Simulation summary

Mo4 Nb1 in No. 139 by DFT (PBE) => V/N 16.6 Å^3/atom
C8 Si7 Sn1 in No. 156, ε_biax = +0.8% in the (0001) plane by PET-OMAD-S (machine-learned potential) => V/N 11.2 Å^3/atom
Cd4 S1 Se1 Te2 in No. 123 by PET-OMat-S (machine-learned potential) => G_VRH 25.40 GPa, VRH Young's modulus 65.75 GPa, c11 93.62 GPa, c12 32.69 GPa, c13 32.06 GPa, c33 99.13 GPa
GeSiN2O in P21, +0.75% biaxial strain in the (100) plane by DFT (PBEsol) => average electron effective mass 0.42 m₀
Sn3Si5C4Ge4 in P3m1 by DFT (r2SCAN) => DOS near EF (about ±0.4 eV) 0.126 states/eV per atom
C1 N1 Ti1 V1 in No. 160, under uniaxial strain of -1.5% in the [0001] direction, other dimensions fixed by GFN1-xTB (tight binding) => E(ε) − E(0) 1.929 meV per atom, uniaxial stress (tension positive) -5.199 GPa
C2 Si1 Ti1 in No. 160, uniaxial strain ε = +0.8% along [0001] by HSE06+D3(BJ) => calculated energy band gap 2.03 eV
lanthanum scandate (LaScO3) in No. 156, at 4 GPa by mBJ => calculated energy band gap 4.63 eV; vs expt.: LaScO3 (Pnma) at ambient pressure: band gap 6.0 eV (onset of optical conductivity)